According to revPBE, Mn2PtPd in Pmmm (remark: not the ground state) has a theoretical E_gap of 0.00 eV.
At the HSE06+D3(BJ)-ATM level, LaF3 (lanthanum(III) fluoride) in Pnma (-1% [100] uniaxial strain) shows a theoretical E_gap of 9.70 eV. In experiments on unstrained LaF3 (P-3c1), the band gap is 9.7 eV.
At the LDA level, B2NP in P-6m2 (at 4.5 GPa) shows a theoretical E_gap of 0.27 eV.
According to HSE06@PBE, HfSi3O8 in C2 (lattice fixed to that of GeSi3O8) has a theoretical E_gap of 7.13 eV.
According to PBEsol, CaAl2CGe in P3m1 has a theoretical E_gap of 0.00 eV.
At the mBJ level, Si2GeO6 in C222 shows a theoretical E_gap of 7.09 eV.
According to HSE06, CuGaSeTe in Cc has a theoretical E_gap of 1.30 eV. Experimentally, CuGaSeTe (I-42d) has a band gap of 1.5 eV (film, optical transmittance and reflectance).
At the r2SCAN+rVV10 level, Sn3S2Se4 in Cm shows a theoretical E_gap of 0.82 eV.
According to GW (G₀W₀@PBE), Li2S (dilithium sulfide) in Fm-3m (at 4 GPa) has a theoretical E_gap of 4.93 eV.
According to PBE0@PBE, ordered MoS1.5Se0.5 in Pm has a theoretical E_gap of 1.90 eV. When MoS1.5Se0.5 (alloy, P63/mmc) is measured, the optical gap is 1.79 eV (1 layer, photoluminescence).
At the LDA level, ordered Mg0.4Zn0.6S0.8Se0.2 in R3m shows a theoretical E_gap of 1.51 eV.
At the B3PW91 level, GaAl2AsSb2 in P3m1 (biaxial ε∥ = -1.5%, (0001) plane) shows a theoretical E_gap of 1.15 eV.